La3ScO (space group Pm-3m) / r2SCAN / electronic density of states near the Fermi level (within about 0.2 eV): 0.909 states/eV per atom / free-carrier plasma energy averaged over all directions: 4.250 eV / product of resistivity and electron mean free path, averaged over directions: 13.13 10⁻¹⁶ Ω m²
orthorhombic Cr2FeAl (space group No. 47), -2.4% biaxial strain in the (001) plane / SCAN+rVV10 (remark: doubtful) / electronic density of states near the Fermi level (within about 0.2 eV): 0.377 states/eV per atom / average electron speed at the Fermi level: 3.291 10⁵ m/s / spin polarisation in the vicinity of the Fermi level: -34.81 % / largest single-site spin moment (m_max): 2.618 Bohr magnetons / E_strained − E_unstrained: 16.75 meV/atom / half-trace of the in-plane stress tensor (compression negative): -9.642 GPa
orthorhombic MnIrPtAu (space group No. 47), on the lattice of TiIrPtAu / HSE06 / electronic density of states near the Fermi level (within about 0.2 eV): 0.475 states/eV per atom / spin polarisation in the vicinity of the Fermi level: -0.50 % / largest single-site spin moment (m_max): 4.324 Bohr magnetons
trigonal CaRh2O6 (space group No. 162) / r²SCAN+SOC (remark: doubtful: the average over energy may be far from the value at the Fermi level itself, and can even change the other way) / electronic density of states near the Fermi level (within about 0.2 eV): 0.465 states/eV per atom
cubic NiAlGe (space group No. 216) / MS-PBEl / electronic density of states near the Fermi level (within about 0.2 eV): 0.333 states/eV per atom / average electron speed at the Fermi level: 9.212 10⁵ m/s
fcc iridium (space group No. 225), +1.6% uniaxial strain along [110], other dimensions held / LDA / electronic density of states near the Fermi level (within about 0.2 eV): 0.947 states/eV per atom / average electron speed at the Fermi level: 7.680 10⁵ m/s / free-carrier plasma energy averaged over all directions: 10.49 eV / product of resistivity and electron mean free path, averaged over directions: 3.723 10⁻¹⁶ Ω m² / E_strained − E_unstrained: 7.760 meV/atom / applied uniaxial stress (σ > 0 for tension): 11.08 GPa; vs experiment: Ir (Fm-3m): product of resistivity and mean free path = 3.8 10⁻¹⁶ Ω m² (film, 295 K, by Fuchs' model, Fuchs-Sondheimer fit of resistivity against thickness)
LaAuGa2 (space group R-3m), -1.5% biaxial strain in the (0001) plane / AM05 / electronic density of states near the Fermi level (within about 0.2 eV): 0.493 states/eV per atom / average electron speed at the Fermi level: 5.364 10⁵ m/s / E_strained − E_unstrained: 5.489 meV/atom / half-trace of the in-plane stress tensor (compression negative): -2.670 GPa
hexagonal YIr3B2 (space group No. 191) / LDA / electronic density of states near the Fermi level (within about 0.2 eV): 0.323 states/eV per atom
Mo7Ag (space group P4/mmm) / WC / electronic density of states near the Fermi level (within about 0.2 eV): 0.847 states/eV per atom
hexagonal Nb4AlC2As (space group No. 187) / MS2 / electronic density of states near the Fermi level (within about 0.2 eV): 0.368 states/eV per atom
monoclinic Ti2Zr2N3 (space group No. 12), on the lattice of Ti2V2N3 / rSCAN / electronic density of states near the Fermi level (within about 0.2 eV): 0.345 states/eV per atom
hexagonal Sc2SbS (space group No. 187) / r2SCAN / electronic density of states near the Fermi level (within about 0.2 eV): 0.470 states/eV per atom / average electron speed at the Fermi level: 4.120 10⁵ m/s / free-carrier plasma energy averaged over all directions: 3.219 eV / ab-plane unscreened plasma frequency: 3.355 eV / c-axis unscreened plasma energy: 2.930 eV / product of resistivity and electron mean free path, averaged over directions: 20.97 10⁻¹⁶ Ω m²